Calculated properties

[PET-MAD-S 1.6 (machine-learned potential)] C in Fd-3m, +2.4% biaxial strain in the (001) plane: energy difference ΔE with respect to the unstrained lattice = 20.79 meV atom⁻¹, mean in-plane stress σ∥ (positive = tensile) = 24.02 GPa
[PBE] TiTaGe4 in F222, under biaxial strain of +1% in the (100) plane, other dimensions fixed: mean nearest-neighbour (NN) spacing = 2.669 Å, smallest first-neighbour distance of tantalum = 2.690 Å, d_max from Ta to its first coordination shell = 2.938 Å
[BLYP] AgPt in P-6m2: enthalpy of formation = -0.06 eV per atom
[SevenNet-l3i5 (machine-learned potential)] Nb2PtCu in P4/mmm: B0 = 177 GPa
[SevenNet-l3i5 (machine-learned potential)] cesium tetrafluoroaluminate in I-4m2: enthalpy of formation = -3.33 eV per atom
[PBEsol] beta-zinc pyrovanadate, biaxial ε∥ = +3%, (010) plane: average volume per atom = 12.3 Å3/atom [expt.: unstrained Zn2V2O7 (C2/m): volume 12.71 Å³/atom (diffraction)]
[PBEsol] BaPbZr2O6 in Amm2: enthalpy of formation = -2.99 eV per atom
[PBEsol] In2AlAs2Sb in Imm2, biaxial ε∥ = +1.2%, (010) plane: average volume per atom = 28.8 Å3/atom
[B3LYP] GaBP2 in P-4m2, under biaxial strain of -3% in the (001) plane, other dimensions fixed: theoretical minimum direct band gap = 2.079 eV
[PBE] BaSrZrTiO6 in Pmmm: theoretical minimum direct band gap = 2.522 eV
[LAK] CdTiAs2 in R3m: theoretical electronic band gap = 0.37 eV
[PBE] Cr3Pd7Au2 in Pmmn: largest local magnetic moment (spin contribution) = 3.290 μ_B